First-principles data

* β-CsCl, -1% uniaxial strain parallel to [110]: DFT (PBEsol) static k value 6.0; vs experimental value: unstrained CsCl (Pm-3m): static permittivity 7.2
* TaPtS4 (space group P2/m): r²SCAN+rVV10 (remark: doubtful: it includes the strain energy of another functional's geometry) E_f -0.75 eV/atom
* NiAs-type FeTe, -0.5% uniaxial strain parallel to [0001]: r2SCAN meta-GGA net magnetization 1.05 Bohr magnetons per atom
* GeC5 (space group P3m1), +2.4% biaxial strain in the (0001) plane: PET-OMat-S (machine-learned potential) E_strained − E_unstrained 15.89 meV atom⁻¹, mean in-plane normal stress in the tension-positive convention 12.56 GPa
* MgZnSe2 (space group R3m): DFT-LDA elastic modulus C13 44.60 GPa, elastic modulus C33 103.7 GPa, elastic modulus C44 12.78 GPa
* BaCu2S2 (space group I4/mmm), -1% uniaxial strain along [100]: PBE+D3 (remark: without LO-TO splitting) ω_max(Γ) 292 cm^-1
* SnC7 (space group No. 215): PET-OMAD-S (machine-learned potential) bulk modulus K 274 GPa
* wurtzite CuCl (space group P63mc): DFT (PBEsol) electron effective mass m* 0.21 m₀; vs experimental value: CuCl (F-43m): electron mass 0.5 m_e (quoted handbook value)
* ordered PbS0.5Se0.5 (space group No. 166), +1.5% biaxial strain parallel to (0001): DFT (PBEsol) cell length a 4.308 angstrom, lattice constant c 20.45 angstrom, crystal density 7.966 g/cm3, nearest-neighbor distance averaged over all atoms 2.996 angstrom, shortest S–neighbor distance in the first coordination shell 2.977 angstrom, maximum first-shell S–neighbour separation r_max 2.977 angstrom
* Sn2ZnSrO6 (space group No. 146), in the ZnCdSn2O6 lattice: TASK (remark: doubtful) hole conductivity effective mass (directional harmonic mean) 1.812 m₀
* Zn6S2Se3Te (space group No. 156): MACE-MPA-0 (machine-learned potential) bulk modulus K 56 GPa
* Be2LiSiGe (space group No. 129), -0.5% biaxial strain parallel to (001): MACE-MPA-0 (machine-learned potential) E_strained − E_unstrained 0.259 meV atom⁻¹, mean in-plane normal stress in the tension-positive convention -0.582 GPa
* HfTi2O6 (space group C2): MACE-MPA-0 (machine-learned potential) mean atomic volume 20.6 A^3/atom
* Ti2TaBa3O9 (space group No. 65), -0.5% uniaxial strain parallel to [001]: DFT (PBEsol) (remark: doubtful) D(E) averaged from about 0.4 eV below to about 0.4 eV above EF 0.189 states/eV per atom
* InGa2AlSe6 (space group R3): DFT (PBEsol) (remark: doubtful) D(E) averaged from about 0.2 eV below to about 0.2 eV above EF 0.012 states/eV per atom
* TiLi2Al (space group Fm-3m): RPBE mean atomic volume 15.5 A^3/atom
* Se5Te (space group C2), +1.5% biaxial strain in the (010) plane: PBE+D3(BJ) maximum first-shell Te–neighbour separation r_max 2.675 angstrom, out-of-plane strain ε⊥ for the (010) orientation -1.341 %
* PbRbI2Br (space group No. 47), P = 8 GPa: DFT-LDA maximum first-shell Rb–neighbour separation r_max 3.979 angstrom, relative change in volume ΔV/V0 -21.24 %
* ordered Cd0.5Zn0.5Te (space group No. 160), P = 1 GPa: DFT (PBE) (remark: without LO-TO splitting) ω_max(Γ) 170 cm^-1
* Ta2O5 (space group Pmm2), +1.2% biaxial strain in the (001) plane: PBE0@PBE theoretical min. direct gap 5.021 eV; vs experimental value: unstrained Ta2O5 (Amm2): band gap 4.0 eV (powder, diffuse reflectance)
* GaInCu2O4 (space group No. 164): DFT (PBE) (remark: doubtful) hole conductivity effective mass (directional harmonic mean) 3.074 m₀
* Al2GaInP4 (space group No. 156), +1.5% biaxial strain parallel to (0001): DFT (PBEsol) lowest zone-center optical phonon frequency (negative if imaginary) 53.98 cm^-1
* Bi4Cd4CaSr (space group No. 10), -1.5% biaxial strain parallel to (001): PET-MAD-S 1.6 (machine-learned potential) E_strained − E_unstrained 3.116 meV atom⁻¹, mean in-plane normal stress in the tension-positive convention -1.054 GPa
* ordered Mg0.5Zn0.5Te (space group No. 8): HSE03 (remark: doubtful: it includes the strain energy of another functional's geometry) energy per atom referenced to the Cm-ordered phase with 58% unlike pairs 5.950 meV atom⁻¹